{"formula": "Nd7B8C8Te2SeS2", "sg": "P1", "xc": "r2SCAN+rVV10", "energy of formation [eV/atom]": -0.95}
{"formula": "alpha-bismuth(III) oxide", "xc": "HSE06", "energy of formation [eV/atom]": -1.11, "experiment": "formation enthalpy -576 kJ/mol (298 K)"}
{"formula": "Er3Sb5O12", "sg": "I-43m", "xc": "r²SCAN", "energy of formation [eV/atom]": -2.44}
{"formula": "NaMo3Se3", "sg": "P63/m", "xc": "r²SCAN", "electronic permittivity by r2SCAN": 44.49}
{"formula": "BaLu2O4", "sg": "Cmcm", "case": "(130) surface", "xc": "r²SCAN", "surface energy [J/m2]": 0.80}
{"formula": "Y5Os4Ge10", "sg": "P4/mbm", "xc": "r²SCAN", "volume [Å³/atom]": 19.3}
{"formula": "ScTaGe", "sg": "Pnma", "case": "(101) facet", "xc": "r²SCAN", "surface energy [J/m2]": 1.62}
{"formula": "RaHfS3", "sg": "P63/mmc", "xc": "r²SCAN", "electronic permittivity by r2SCAN": 7.32}
{"formula": "LiSr4B3N6", "sg": "Im-3m", "xc": "r²SCAN", "volume [Å³/atom]": 14.7, "experiment": "volume 14.80 Å³/atom (diffraction)"}
{"formula": "barium bismuth titanate", "sg": "P1", "xc": "r²SCAN", "shear modulus [GPa]": 44, "Young's modulus [GPa]": 115}
{"formula": "LuNb3O6", "sg": "P6322", "xc": "r²SCAN", "shear modulus [GPa]": 115, "Young's modulus [GPa]": 281}
{"formula": "KPb12MoS14", "sg": "R-3", "xc": "HSE06", "calculated band gap [eV]": 1.07}
{"formula": "Th3NiPt2", "sg": "Cmcm", "xc": "r²SCAN", "volume [Å³/atom]": 23.8}
{"formula": "Fe4N3", "sg": "I4/mmm", "xc": "r²SCAN", "volume [Å³/atom]": 9.3}
{"formula": "CuAlF6", "sg": "R-3", "xc": "r²SCAN", "net moment [μB/atom]": 0.25}
{"formula": "Cs2ZnGeSe4", "sg": "I-42m", "xc": "HSE06+D3", "calculated least direct gap [eV]": 3.11, "calculated band gap with spin-orbit coupling [eV]": 2.57, "density [g/cm³]": 5.11, "energy above competing phases [meV/atom]": 32}
{"formula": "PdTeS", "sg": "P3m1", "case": "(0001) facet", "xc": "r2SCAN+rVV10", "surface energy [J/m2]": 0.44}
{"formula": "ScMoGa6", "sg": "Cmmm", "xc": "r²SCAN", "density [g/cm³]": 7.35, "energy above competing phases [meV/atom]": 64, "cohesive energy [eV/atom]": 3.62, "states at Fermi level [per eV per atom]": 0.31}
{"formula": "Sc6UN8", "sg": "Fm-3m", "xc": "r²SCAN", "shear modulus [GPa]": 115, "Young's modulus [GPa]": 284}
{"formula": "PdAlGeIrTe2", "sg": "P21/c", "xc": "HSE06", "calculated band gap [eV]": 0.78}
{"formula": "Au2Ta4N3", "sg": "P63/mmc", "xc": "PBEsol", "density [g/cm³]": 16.64, "energy above competing phases [meV/atom]": 112, "states at Fermi level [per eV per atom]": 0.36}
{"formula": "iron oxyfluoride", "sg": "P2/m", "xc": "r2SCAN+U", "largest atomic moment [μB]": 4.00, "magnetisation [T]": 0.00, "lead of parallel spins over the best other order [meV per magnetic atom]": -213, "experiment": "FeOF (tetragonal, P42/mnm): ordered moment 4.8 μB (for Fe, neutron diffraction)"}
{"formula": "LiYTe5", "sg": "Cmcm", "case": "compare: mixture", "xc": "PBEsol against the same mixture relaxed again", "energy in PBEsol above the mixture of its competing phases [meV per atom]": 62}
{"formula": "CsRbSiTe3", "sg": "C2/m", "xc": "r2SCAN+rVV10", "volume [Å³/atom]": 41.9}